PBE0 gives F2O9Pb2Ti4 in C2/m (under biaxial strain of +1% in the (010) plane) a calculated E_g^dir of 4.771 eV.

PBEsol gives GaS in Pnnm an atomic volume of 20.0 Å^3/atom. In the lab, GaS (P63/mmc) shows a volume of 21.57 Å³/atom (diffraction).

PBEsol gives Cu4Ru3 in R3m a DOS near E_F (about ±0.2 eV) of 0.910 states/eV per atom.

r2SCAN gives FeGaMnW in P4_222 a DOS near E_F (about ±0.4 eV) of 0.408 states/eV per atom and an energy relative to the F-43m ordering of 74.99 meV per atom.

r2SCAN predicts that FKO2Se in P2_1/m has a cell length a of 4.516 Å, a unit-cell edge length b of 5.994 Å, a lattice constant c of 7.048 Å, a crystallographic density D_x of 3.083 g/cc, a mean distance to the closest neighbouring atom of 1.932 Å and a ∠(a, c) of the conventional cell of 107.4 degrees.

LDA predicts that Ta3W5 in R32 (remark: doubtful: it includes the strain energy of another functional's geometry) has a ΔE_f of 0.06 eV atom⁻¹.

HSE06 predicts that Co5GePb in P4/mmm (remark: doubtful: the cell isn't fully relaxed) has a DOS near E_F (about ±0.2 eV) of 0.383 states/eV per atom, a spin polarisation in the vicinity of the Fermi level of -33.80 % and a largest atomic spin magnetic moment of 2.240 μ_B.

PET-OMat-S (machine-learned potential) gives GaO4Sb in Pnc2 an isotropic shear modulus μ (Hill approximation) of 91.63 GPa, an isotropic Young's modulus in the Voigt–Reuss–Hill (VRH) scheme of 234.7 GPa, a Poisson's ratio from the Hill-averaged bulk and shear moduli of 0.281, an aggregate compressional wave velocity V_P of 6.854 km/s, a S-wave velocity of the polycrystalline material of 3.785 km/s and a Θ_D (elastic) of 563.7 K.

PBEsol gives Br3I3K2S in Fmm2 (under biaxial strain of +2.4% in the (001) plane) an energy relative to the unstrained structure of 1.655 meV per atom and a mean in-plane stress σ_∥ (positive = tensile) of 0.302 GPa.

PET-OMAD-S+D3(BJ) (machine-learned potential) gives C6H18BGaO in P2_1/c (pressure: 2 GPa) an atomic volume of 7.1 Å^3/atom. As measured, C6H18BGaO (P21/c) at ambient pressure has a volume of 9.26 Å³/atom (190 K, diffraction).

r2SCAN gives Pd2Si in I4/mmm (shear strain of +1.12% between the [100] and [001] directions) a calculated band gap of 0.00 eV. Measurements on unstrained Pd2Si (P-62m) find a band gap of 0 eV (a metal, no gap).

PBEsol+D3 gives Cs3FH2 in P-3m1 a ΔE_f of -1.05 eV atom⁻¹.

evGW0@r2SCAN predicts that W3MoO12 in I4mm (+2.4% uniaxial strain along [100], other dimensions held) has a photon energy at which the absorption coefficient reaches 10 μm⁻¹ of 2.329 eV, an optical reflectance for 589 nm light of 25.12 %, an index of refraction at 589 nm of 2.998, an index of refraction at 193 nm of 1.252 and an imaginary part of the refractive index at 193 nm of 1.210.

optPBE-vdW predicts that C7Ge2Si3 in Amm2 (pressure: 2 GPa) has an atomic volume of 13.4 Å^3/atom.

MACE-MPA-0 (machine-learned potential) predicts that Ca2HfSc3Ir4 in C222 has a ΔE_f of -0.72 eV atom⁻¹.

MS-B86bl predicts that Co2MnPb in Fm-3m (under uniaxial strain of +1.5% in the [001] direction) has a DOS near E_F (about ±0.2 eV) of 0.578 states/eV per atom, a Fermi-surface average of v_F of 4.128 10⁵ m/s, a spin polarisation in the vicinity of the Fermi level of 2.37 %, a largest atomic spin magnetic moment of 3.506 μ_B, an energy relative to the unstrained structure of 1.023 meV per atom and a uniaxial tensile stress (negative in compression) of 1.734 GPa.

r2SCAN predicts that TaV2Cr4Mo in Pmmm has a B_0 of 239 GPa.

LDA gives Li2ReS3 in R-3c a DOS near E_F (about ±0.4 eV) of 0.468 states/eV per atom.

PBEsol predicts that AlC6Zr5 in C2/m has a DOS near E_F (about ±0.4 eV) of 0.335 states/eV per atom.

HSE06 gives BGaN2 in P-4m2 (under uniaxial strain of +1% in the [110] direction) a calculated E_g^dir of 4.819 eV, an energy relative to the unstrained structure of 0.889 meV per atom and a uniaxial tensile stress (negative in compression) of 3.534 GPa.

LAK gives Ni3AgSn2Sb in Cm (at 12 GPa) a DOS near E_F (about ±0.2 eV) of 0.354 states/eV per atom.

PET-OMAD-S (machine-learned potential) gives Cu3InSb2 in Cmcm an atomic volume of 18.5 Å^3/atom.

SevenNet-l3i5 (machine-learned potential) gives Al4Mo3 in I4/mmm (in the unit cell of Fe3Al4) a B_0 of 352 GPa.

PBEsol gives Mg6O5Se in C2/m an isotropic shear modulus μ (Hill approximation) of 70.25 GPa, an isotropic Young's modulus in the Voigt–Reuss–Hill (VRH) scheme of 177.0 GPa, a Poisson's ratio from the Hill-averaged bulk and shear moduli of 0.260, an aggregate compressional wave velocity V_P of 7.588 km/s and a S-wave velocity of the polycrystalline material of 4.320 km/s.

r2SCAN predicts that ordered Hg0.375Zn0.625S0.875Se0.125 in P3m1 has a cell length a of 3.955 Å, a lattice constant c of 26.30 Å, a crystallographic density D_x of 5.742 g/cc and a mean distance to the closest neighbouring atom of 2.383 Å.

rev-vdW-DF2 gives Pb5SnS3Te3 in P3m1 a calculated band gap of 0.37 eV.

PBEsol+DMFT predicts that AgCu2MnSe4 in Fmm2 has a largest paramagnetic-state d-shell local moment at long times of 3.483 μ_B and a largest unscreened (instantaneous) d-shell local moment of 3.716 μ_B.

r2SCAN predicts that Al2SSe2 in I4_1md (pressure: 2 GPa) has an atomic volume of 25.7 Å^3/atom.

optPBE-vdW predicts that Li4H16PN3C4O12 in P1 has a calculated E_g^dir of 5.505 eV.

r2SCAN predicts that Mn2Pd4SiGe in Amm2 (spins alternating (100) planes) has a calculated band gap of 0.00 eV.

optB88-vdW gives COS in R3m (pressure: 3 GPa) an atomic volume of 16.8 Å^3/atom.

MACE-MPA-0 (machine-learned potential) predicts that CrO12W3 in Cm (under biaxial strain of +2% in the (001) plane) has an atomic volume of 14.6 Å^3/atom.